Computed values

| Formula | Space group | Case | Functional | Remark | Result | measured |
|---|---|---|---|---|---|---|
| MgGeN2 | P3m1 | - | HSE03 | - | calculated electronic band gap 1.23 eV | MgGeN2 (Pna21): band gap = 4.28 eV (film, optical transmittance) |
| aluminum phosphide (AlP) | No. 216 | lattice parameters set to AlAs values | MACE-MPA-0+D3(BJ) (machine-learned potential) | - | bulk modulus K 63 GPa | unstrained AlP (F-43m): bulk modulus = 95 GPa |
| wurtzite GaN | P63mc | +0.8% biaxial strain in the (11-20) plane | DFT (PBEsol) | without LO-TO splitting | highest-frequency Γ mode without LO–TO splitting 666 cm-1 | unstrained GaN (P63mc): highest zone-centre phonon = 692 cm⁻¹ (300 K, inelastic x-ray scattering) |
| W2TiMoSe8 | No. 25 | biaxially strained by +2% in the (010) plane | r²SCAN+D3(BJ) | - | cell volume per atom 21.5 Å^3/atom | - |
| MnGa4 | No. 229 | - | DFT (PBE) | - | cell volume per atom 17.7 Å^3/atom | - |
| anatase TiO2 | I41/amd | - | Buckingham (force field) | - | wavenumber of the lowest-lying optical phonon at the Brillouin zone centre (negative if imaginary) 225.7 cm-1 | - |
| ZrPtSi | No. 216 | - | DFT (PBEsol) | - | cell volume per atom 18.6 Å^3/atom | ZrPtSi (Pnma): volume = 16.17 Å³/atom (295 K, diffraction) |
| Hf3ZrSe8 | - | 2D slab, uniaxial strain εxx = +6%, x ∥ shortest lattice vector | HSE03 | - | calculated direct gap Eg,dir 1.145 eV | - |
| Ni2VSb | No. 225 | lattice parameters set to Ni2MnSb values | AM05 | - | D(E) averaged from about 0.2 eV below to about 0.2 eV above EF 1.042 states/eV per atom; mean Fermi velocity ⟨vF⟩ 2.006 10⁵ m/s; spin polarization near EF 59.82 %; highest spin magnetic moment among all atomic sites 1.343 μ_B | - |
| sodium carbide (NaC) | No. 142 | - | DFT (PBE) | - | cell volume per atom 18.0 Å^3/atom | volume = 18.29 Å³/atom (diffraction) |
| TiSiO4 | C2 | - | DFT (PBE) | - | calculated electronic band gap 3.95 eV | - |
| PdFe5 | P-6m2 | on the lattice of PdNi5 | DFT (PBE) | - | avg. NN distance rNN 2.514 Å; mean bond length between the Fe site and its 12 nearest neighbours 2.550 Å | - |